Computed values

1. Fe3Co2Pd5 (C2/m, #12): WC net moment 1.45 μB/atom
2. LiZnN (F-43m): PBE+D3 calculated smallest direct gap 0.716 eV; vs experiment: band gap = 1.98 eV (photoacoustic spectroscopy)
3. Fe2CoNi (P4mm, #99), uniaxial strain ε = +0.75% along [100]: GGA-PBEsol (remark: doubtful) energy relative to the unstrained cell 0.167 meV/atom
4. zinc-blende GaN, (001) biaxial strain, ε_∥ = +3%, ε_⊥ = 0: GW (G0W0 from LDA) calculated band gap 2.44 eV; vs experiment: unstrained GaN (cubic, F-43m): band gap = 3.3 eV